| Crystal | Space group | Functional | Result | experiment |
|---|---|---|---|---|
| Al2S3 | #109 | r²SCAN | density 2.083 g/cm³; mean distance to the nearest neighbour 2.228 Å; lattice constant a 6.732 Å; lattice constant c 10.57 Å; mean distance from Al to its 4 nearest neighbours 2.270 Å | Al2S3 (β, disordered-vacancy wurtzite type, P63mc): density = 2.495 g/cm³ |
| Cu3Al2Te6 | #146 | r²SCAN | density 5.410 g/cm³; mean distance to the nearest neighbour 2.555 Å; lattice constant a 7.206 Å; lattice constant c 20.68 Å; mean distance from Cu to its 4 nearest neighbours 2.552 Å | - |
| Ni5Pt3Pd6Al2 | #5 | r²SCAN | density 12.06 g/cm³; mean distance to the nearest neighbour 2.593 Å; lattice constant a 5.326 Å; lattice constant b 15.27 Å; lattice constant c 5.322 Å; β of the conventional cell 91.16 ° | - |
| ordered TiTe1.5Se1.5 | #6 | r2SCAN+D3(BJ) | density 6.110 g/cm³; mean distance to the nearest neighbour 2.617 Å; lattice constant a 5.526 Å; lattice constant b 3.626 Å; lattice constant c 9.743 Å; β of the conventional cell 95.09 ° | - |
| Sc8As3PSb4 | #139 | r²SCAN | density 5.009 g/cm³; mean distance to the nearest neighbour 2.823 Å; lattice constant a 8.022 Å; lattice constant c 11.36 Å; mean distance from As to its 6 nearest neighbours 2.849 Å; mean distance from P to its 6 nearest neighbours 2.803 Å | - |
| SnSeCNF | Pnma | r2SCAN+rVV10 | density 3.950 g/cm³; mean distance to the nearest neighbour 1.719 Å; lattice constant a 7.709 Å; lattice constant b 4.308 Å; lattice constant c 12.29 Å; mean distance from Se to its nearest neighbour 1.775 Å | - |
| ScPdCu2Ni2 | #44 | r²SCAN | density 8.420 g/cm³; mean distance to the nearest neighbour 2.524 Å; lattice constant a 4.790 Å; lattice constant b 4.806 Å; lattice constant c 6.783 Å; mean distance from Ni to its 6 nearest neighbours 2.400 Å | - |
| W3PN2 | #155 | GGA-PBEsol | density 14.38 g/cm³; mean distance to the nearest neighbour 2.184 Å; lattice constant a 5.219 Å; lattice constant c 8.966 Å; mean distance from N to its 6 nearest neighbours 2.271 Å; mean distance from P to its 6 nearest neighbours 2.342 Å | - |
| Al3GaSb2As2 | #38 | HSE | density 4.136 g/cm³; mean distance to the nearest neighbour 2.517 Å; lattice constant a 4.194 Å; lattice constant b 10.42 Å; lattice constant c 9.997 Å; mean distance from Al to its 4 nearest neighbours 2.562 Å | - |
| Ru4Si3Ge | R3 | HSE | density 8.857 g/cm³; mean distance to the nearest neighbour 2.380 Å; mean distance from Si to its 13 nearest neighbours 2.718 Å; mean distance from Ge to its 13 nearest neighbours 2.730 Å | - |
| K2RhF6 | P-3m1 | r²SCAN | density 3.778 g/cm³; mean distance to the nearest neighbour 2.116 Å; lattice constant a 5.712 Å; lattice constant c 4.591 Å; mean distance from K to its 12 nearest neighbours 2.860 Å | a = 5.74, c = 4.65 Å |
| Fr2ZnCdSbAs | #8 | GGA-PBEsol | density 6.362 g/cm³; mean distance to the nearest neighbour 3.007 Å; lattice constant a 25.12 Å; lattice constant b 4.550 Å; lattice constant c 7.893 Å; β of the conventional cell 108.3 ° | - |
| MoW3O8F8 | Imm2 | r2SCAN+rVV10 | density 6.223 g/cm³; mean distance to the nearest neighbour 1.800 Å; lattice constant a 5.452 Å; lattice constant b 16.52 Å; lattice constant c 5.496 Å; mean distance from W to its 6 nearest neighbours 1.921 Å | - |
| Hg2Al3GaSe4 | Cm | GGA-PBEsol | density 5.426 g/cm³; lattice constant a 22.28 Å; lattice constant b 3.719 Å; lattice constant c 6.439 Å; β of the conventional cell 95.56 °; mean distance from Ga to its 4 nearest neighbours 2.479 Å | - |
| Cs3RbBa4As2Sb2 | #107 | HSE | density 4.002 g/cm³; mean distance to the nearest neighbour 3.439 Å; lattice constant a 8.299 Å; lattice constant c 17.19 Å; mean distance from Cs to its nearest neighbour 3.661 Å; mean distance from Rb to its nearest neighbour 3.553 Å | - |
| Al3GaBi4S8 | #2 | GGA-PBEsol | density 5.920 g/cm³; mean distance to the nearest neighbour 2.493 Å; lattice constant a 7.021 Å; lattice constant b 7.026 Å; lattice constant c 8.402 Å; mean distance from Al to its 6 nearest neighbours 2.407 Å | - |